DFT results

Formula & Symmetry & Case & expt. & Method & Remark & Result \\
\hline
YB4 & P4/mbm & - & a = 7.111 Å (UB4 type, single crystal, 298 K) & DFT-LDA & - & a 7.007 Å; c-axis length 3.957 Å \\
CsTa3O6(SeO3)2 & P-3m1 & - & a = 5.515, c = 10.571 Å (293 K, diffraction) & r²SCAN & - & a 5.549 Å; c-axis length 10.662 Å \\
beta-potassium chromate & - & - & a = 5.92 Å (oP28, on the paper's own axes) & GGA-PBE & - & a 7.759 Å; cell parameter along the b axis 6.019 Å; c-axis length 10.578 Å \\
green phase Gd211 & - & - & volume 14.16 Å³/atom (diffraction) & DFT-LDA & - & average volume per atom 13.3 Å³ per atom \\
B2 ScCu & - & - & - & revTPSS & - & E_form -0.24 eV atom⁻¹ \\
Cd2 Eu1 P2 & P-3m1 & - & - & vdW-DF2 & - & average volume per atom 25.7 Å³ per atom \\
Ag3 Ba4 Ge20 & Pm-3n & - & - & RPBE & - & E_form -0.25 eV atom⁻¹ \\
NaB15 & Imma & - & volume 7.92 Å³/atom (diffraction) & B3LYP & - & average volume per atom 7.9 Å³ per atom \\
As1 Rb3 S11 Ta2 & Cc & - & - & HSE06+D3 & - & a 14.285 Å; cell parameter along the b axis 12.558 Å; c-axis length 9.453 Å; β 99.54 degrees \\
cubic rubidium borohydride & F-43m & - & RbBH4 (Fm-3m): formation enthalpy -59 kcal/mol & revPBE+D3 & - & E_form -0.40 eV atom⁻¹ \\
Gd4GaSbS9 & Aea2 & - & volume 22.16 Å³/atom (293 K, diffraction) & PBE+D3 & - & average volume per atom 21.6 Å³ per atom \\
Ba2 Gd1 In1 Se5 & Cmc2_1 & - & - & revPBE & in its own antiferromagnetic order & magnetic moment 0.00 μB/atom \\
chalcopyrite copper indium telluride & - & r2SCAN+rVV10 optimized structure & band gap 1.06 eV & r2SCAN with spin-orbit coupling, by independent particles and with the shift to HSE06's gap, where absorption reaches 1 per μm & - & calculated optical energy gap 0.84 eV \\
eulytine-type bismuth germanate & - & - & - & SCAN & - & bulk elastic modulus 61 GPa \\
orthorhombic lithium copper vanadate & - & - & static permittivity 7.4 (single crystal, along a, 2 K, linear background of quasi-static polarisation loops) & r2SCAN+D3, with HSE06's ε∞ & - & ε(0) 11.1 \\
Bi1 Cs1 Ge1 S4 & P2_1/c & r2SCAN+rVV10 optimized structure & - & LC-ωPBE & - & calculated direct band gap 7.27 eV \\
YbFe2O4 & R-3m & - & a = 3.455 Å (YbFe2O4 type, single crystal, X-ray diffraction) & vdW-DF2 & - & a 3.539 Å; c-axis length 25.867 Å \\
Mo3 Ni2 O8 & P6_3mc & - & - & GGA-PBEsol & - & average volume per atom 10.6 Å³ per atom \\
Li(H2SeO3)(HSeO3) & Pc & on the r2SCAN structure & optical gap 4.9 eV (single crystal, 293 K, optical absorption edge) & r2SCAN0 & - & calculated band-gap energy 6.88 eV \\
marcasite iron ditelluride & Pnnm & r2SCAN-optimized structure & band gap 0.92 eV (marcasite, polycrystal, thermal gap, from data above 600 K) & HSE & - & calculated band-gap energy 1.09 eV \\
skutterudite CeFe4P12 & - & - & bulk modulus 162 GPa (filled skutterudite, high-pressure X-ray diffraction) & RPBE & - & bulk elastic modulus 151 GPa \\
spinel LiTi2O4 & - & - & - & optB86b-vdW & - & magnetic moment 0.00 μB/atom \\
CdO & Fm-3m & - & highest zone-centre phonon 262 cm⁻¹ (rocksalt, infrared measurements) & r2SCAN+rVV10 & without LO-TO splitting & maximum zone-center phonon frequency (no LO-TO splitting) 275 cm^-1 \\
orthorhombic palladium disulfide & - & - & band gap 0.7 eV & B3LYP & it relaxed far from the starting structure & calculated band-gap energy 2.38 eV \\
cementite (Fe3C) & Pnma & - & saturation moment per atom 1.2 μB (cementite, 291 K, average per Fe atom at 18 C) & r²SCAN & - & magnetic moment 1.75 μB/atom \\
AlV4S8 & F-43m & - & a = 9.656 Å (X-ray powder diffraction) & HSE06+D3 & - & a 9.646 Å \\
cotunnite-type strontium hydride & - & - & a = 6.382, b = 3.874, c = 7.322 Å (powder X-ray diffraction, on the paper's own axes) & BLYP & - & a 6.460 Å; cell parameter along the b axis 3.888 Å; c-axis length 7.390 Å \\
Be3Al2Si6O18 & P6/mcc & - & band gap 8.9 eV (single crystal, 300 K, estimate from VUV reflection and luminescence excitation spectra) & r2SCANh & - & calculated direct band gap 7.14 eV \\
skutterudite cobalt triarsenide & Im-3 & - & a = 8.206 Å (skutterudite, 298 K) & r2SCAN+D4 & - & a 8.170 Å \\
Bi6 Cu3 I1 S10 & Pnma & - & - & HSE06+D3 & - & E_form -0.39 eV atom⁻¹ \\
NaCl-type ytterbium monosulfide & - & - & zone-centre LO phonon 276 cm⁻¹ (77 K, IR) & vdW-DF2 & the same as its TO mode, since it is a metal in this method & νLO(Γ) 185 cm^-1 \\
AlSb & F-43m & - & zone-centre LO phonon 340 cm⁻¹ (zincblende) & HSE06+D3 & - & top Γ-point phonon frequency ν_max with the long-range dipole-dipole (LO-TO) correction 353 cm^-1; νLO(Γ) 353 cm^-1 \\